We ran MACE-MPA-0 (machine-learned potential) on the (0 0 1) surface plane of MnFeB3 in Cmcm (7.4 Å film) and found that its surface energy σ is 2.49 J/m2.
When a neutral Se vacancy (next to 2 Hf and 1 Sn) in a sheet of HfSn2S2Se4 (27-atom cell) is calculated with r2SCAN+rVV10, the CBM depth below vacuum is 5.31 eV.
We ran HSE06 hybrid DFT on the (1 1 0) surface plane of Heusler ScPd2Al in Fm-3m (6.7 Å film) and found that its density of electronic states g(E) within roughly 0.2 eV on either side of the Fermi level is 0.561 states/eV per atom.
We ran r2SCAN+SOC on the (1 1 1) surface plane of CmPd3 in Pm-3m (4.7 Å film) (remark: not the ground state) and found that its net magnetization is 1.74 Bohr magnetons per atom.
When ZnOsF6 in P3 is calculated with DFT (PBEsol) (remark: doubtful), the maximum local spin moment is 1.826 μB.
When Sr2Zn7Al in C222 is calculated with r2SCAN meta-GGA, the density of electronic states g(E) within roughly 0.4 eV on either side of the Fermi level is 0.442 states/eV per atom.
When the (0 1 0) surface plane of AgGe2As3 in Cc (6.1 Å film) is calculated with vdW-DF-cx (remark: doubtful: it includes the strain energy of another functional's geometry), the surface energy σ is 0.69 J/m2.
When the (1 0 0) surface plane of GaAl4As2Sb3 in I-4m2 (6.3 Å film) is calculated with HISS, the CBM depth below vacuum is 4.79 eV.
We ran mTASK on Ac4Se2TeSH4 in C2/m and found that its CBM effective mass is 0.38 m0.
We ran DFT-LDA on wurtzite indium(III) phosphide in P6_3mc and found that its theoretical largest energy gap near the Fermi level is 0.565 eV and its theoretical gap between the highest occupied and lowest unoccupied levels is 0.565 eV. Experimentally, InP (P63mc) has a band gap of 1.42 eV (nanostructure, 300 K, photoluminescence).
When a Sr atom occupying a Ba lattice site in BaSi2 (barium silicide) in R-3m (1 in 8) is calculated with mBEEF, the density of electronic states g(E) within roughly 0.4 eV on either side of the Fermi level is 0.218 states/eV per atom.
We ran r2SCAN meta-GGA on Co5NiCu in R3m and found that its density of electronic states g(E) within roughly 0.2 eV on either side of the Fermi level is 0.804 states/eV per atom, its spin polarisation in the vicinity of the Fermi level is -67.37 % and its maximum local spin moment is 1.951 μB.